Calculated properties

Within r2SCAN+D3(BJ), In3GaSe3S [P3m1] is found to have a lattice parameter a of 3.912 angstrom, a unit cell dimension c of 16.55 angstrom, a crystal density of 5.170 g/cm³, a mean nearest-neighbour distance of 2.569 angstrom, a shortest In nearest-neighbour distance of 2.534 angstrom and a distance from indium to the furthest atom in its first coordination sphere of 2.786 angstrom.
Nb2CN [P4/mmm] (+1.5% uniaxial strain along [100]) was studied in PET-OMat-S (machine-learned potential), where its energy relative to the unstrained structure equals 2.100 meV per atom and its axial stress under uniaxial loading (tensile positive) equals 4.026 GPa.
WTi3O8 [Cmmm] was studied in revPBE, where its cell volume per atom equals 11.1 A^3/atom.
Re4S5Se3 [Pm] was studied in optB88-vdW, where its E_form equals -0.42 eV per atom.
InS [P-6m2] (on the lattice of InSe) was studied in PBEsol+D3(BJ), where its computed minimum direct band gap equals 0.383 eV. Measurements on unstrained InS (β, orthorhombic) find a smallest direct gap of 2.58 eV.
Within PBE, BaAl2HfO6 [R32] (at 12 GPa) is found to have a relative volume variation of -6.379 %.
cubic Mg2Ge (on the lattice of Mg2Si) was studied in PBEsol, where its speed of sound (longitudinal, polycrystalline) equals 6.054 km s⁻¹, its polycrystalline shear wave velocity equals 3.746 km s⁻¹ and its θ_D from the mean sound velocity equals 445.6 K. In experiments on unstrained Mg2Ge (Fm-3m), the Debye temperature is 492 K (from elastic constants measured by sound velocities at 80-300 K).
Mg2ZrTiO6 [P4/mmm] was studied in PBEsol, where its crystal density equals 3.817 g/cm³, its mean nearest-neighbour distance equals 2.071 angstrom, its lattice parameter a equals 3.964 angstrom, its unit cell dimension c equals 7.856 angstrom and its ⟨d_NN⟩ (Mg site, 12-fold coordination) equals 2.799 angstrom.
B2NAs [Pmm2] was studied in rev-vdW-DF2 (remark: doubtful), where its cell parameter along the b axis equals 7.148 angstrom.
Within PET-OMat-S (machine-learned potential), PbMgSeTe [R3m] (on the lattice of PbCdSeTe) (remark: without LO-TO splitting) is found to have an ω_max(Γ) of 176 1/cm.
HfNbC2 [P4/mmm] (+1.6% biaxial strain in the (100) plane) was studied in PET-MAD-S 1.6 (machine-learned potential) (remark: without LO-TO splitting), where its ω_max(Γ) equals 574 1/cm.
Within rSCAN, Ba2HfMnO6 [P4/mmm] (remark: not the ground state; doubtful: it includes the strain energy of another functional's geometry) is found to have an E_form of -3.02 eV per atom.